PdGa (P2_13) was studied in r²SCAN, where its longitudinal sound velocity equals 4.75 km/s, its shear wave velocity equals 2.39 km/s and its Debye temperature (Θ_D) equals 325 K.
AlB2-type chromium diboride was studied in PBE+D3, where its longitudinal sound velocity equals 10.1 km/s, its shear wave velocity equals 6.14 km/s and its Debye temperature (Θ_D) equals 1028 K. Experiment gives CrB2 (P6/mmm) a Debye temperature of 570 K (calorimetric, low temperature, acoustic modes only convention, low-temperature heat capacity).
gamma′-trinickel aluminide was studied in MS2, where its longitudinal sound velocity equals 6.72 km/s, its shear wave velocity equals 3.75 km/s and its Debye temperature (Θ_D) equals 551 K. When it is measured, the Debye temperature is 391 K (calorimetric, specific heat).
rhombohedral Sb (R-3m) was studied in RPBE, where its longitudinal sound velocity equals 2.86 km/s, its shear wave velocity equals 1.72 km/s and its Debye temperature (Θ_D) equals 164 K. In experiments on it, the longitudinal speed of sound is 3.4 km/s (solid, probably near melting point), the transverse speed of sound is 1800 m/s (295 K) and the Debye temperature is 200 K (0 to 300 K, approximate value).
Within optB86b-vdW, Nb2AlC MAX phase (P6_3/mmc) is found to have a longitudinal sound velocity of 7.24 km/s, a shear wave velocity of 4.27 km/s and a Debye temperature (Θ_D) of 576 K. As measured, it has a longitudinal speed of sound of 7.125 km/s (polycrystal, ultrasonic speeds of sound), a transverse speed of sound of 4.306 km/s (polycrystal, ultrasonic speeds of sound) and a Debye temperature of 577 K (polycrystal, from elastic constants, ultrasonic speeds of sound).
rock-salt AgBr (Fm-3m) was studied in optB88-vdW, where its longitudinal sound velocity equals 3.02 km/s, its shear wave velocity equals 1.25 km/s and its Debye temperature (Θ_D) equals 143 K. Measurements on it find a longitudinal speed of sound of 2.9 km/s and a Debye temperature of 140 K (calorimetric, Debye fit near T = 0.3 theta).
YB6 (Pm-3m) was studied in rev-vdW-DF2, where its longitudinal sound velocity equals 8.58 km/s, its shear wave velocity equals 4.55 km/s and its Debye temperature (Θ_D) equals 635 K. Measurements on YB6 (Pm-3m) find a Debye temperature of 922 K.
Within optB88-vdW, alpha-Zr (P63/mmc) is found to have a longitudinal sound velocity of 4.60 km/s, a shear wave velocity of 2.20 km/s and a Debye temperature (Θ_D) of 257 K. Experimentally, it has a longitudinal speed of sound of 4650 m/s (hexagonal, 298 K), a transverse speed of sound of 2.357 km/s (hcp, polycrystal, 97.6% purity, textured) and a Debye temperature of 291 K (calorimetric, low-temperature limit).